| Formula | Space group | Case | Functional | Remark | Top optical phonon [cm⁻¹] | expt. |
|---|---|---|---|---|---|---|
| orthorhombic bismuth orthophosphate | #63 | pressure: 2 GPa | r2SCAN meta-GGA | without LO-TO splitting | 1062 | BiPO4 (P21/c) at ambient pressure: highest zone-centre phonon = 1076 cm⁻¹ (FTIR of powder) |